* Ta₂ScYO₈ in P1: PBEsol cell volume per atom 11.3 Å3/atom
* AlGa₃P₂As₂ in Pm: GFN1-xTB (tight binding) cell volume per atom 22.7 Å3/atom
* 1T-titanium ditelluride in P3̄m1: LDA cell volume per atom 25.4 Å3/atom; vs lab value: volume 26.76 Å³/atom (diffraction)
* HfVTe4 in P2/m: rev-vdW-DF2 cell volume per atom 27.4 Å3/atom
* ZnCdO₂ in Pmmm: MACE-MPA-0 (machine-learned potential) cell volume per atom 11.9 Å3/atom
* CoMoSi in F4̄3m: PET-OMat-S (machine-learned potential) cell volume per atom 14.2 Å3/atom
* MnCoP in Pnma: MACE-MPA-0 (machine-learned potential) cell volume per atom 11.3 Å3/atom; vs lab value: volume 11.63 Å³/atom (diffraction)
* Ag₂Mg in Immm: PET-OMAD-S (machine-learned potential) cell volume per atom 17.2 Å3/atom
* InAu₃ in Fmmm: PET-OMat-S (machine-learned potential) cell volume per atom 18.9 Å3/atom; vs lab value: InAu3 (Pmmn): volume 17.98 Å³/atom (diffraction)
* GaAl₂As₃ in Imm2: PBE cell volume per atom 23.7 Å3/atom
* MgSnO2I2 in Pmm2: PBE+D3(BJ) cell volume per atom 22.2 Å3/atom
* 2H-tungsten diselenide in P6₃/mmc: LDA cell volume per atom 19.7 Å3/atom; vs lab value: volume 20.26 Å³/atom (diffraction)
* AgCu₃I₄ in P4̄3m: WC cell volume per atom 28.0 Å3/atom
* Y2Sc2Ga3N7 in Imm2: PET-OMat-S (machine-learned potential) cell volume per atom 11.8 Å3/atom
* W₂MoNbSe₈ in Pmm2: PBE+D3(BJ) cell volume per atom 20.1 Å3/atom
* Sn₄Au₄Sc₃Lu in P4̄3m: r2SCAN+rVV10 cell volume per atom 22.6 Å3/atom
* In₃GaO₆ in Pm: PBEsol cell volume per atom 12.5 Å3/atom
* Mg₂GeO₄ (magnesium orthogermanate) in I4̄2d: rigid-ion Morse (force field) cell volume per atom 12.4 Å3/atom; vs lab value: Mg2GeO4 (Fd-3m): volume 10.01 Å³/atom (diffraction)
* Pd₃P₂S₈ (palladium thiophosphate) in P3̄m1: LDA cell volume per atom 21.1 Å3/atom; vs lab value: volume 22.54 Å³/atom (diffraction)
* Al₆ThLu in P6̄m2: r2SCAN cell volume per atom 20.0 Å3/atom
* HfZrO₄ (HZO) in I4₁/a: MACE-MPA-0+D3(BJ) (machine-learned potential) cell volume per atom 11.3 Å3/atom
* Ti3NbCo8 in P-4m2: SevenNet-l3i5 (machine-learned potential) cell volume per atom 12.4 Å3/atom
* VSiGe in F222: PBEsol cell volume per atom 13.4 Å3/atom
* TaWMo in Fmm2: EAM (force field) cell volume per atom 16.4 Å3/atom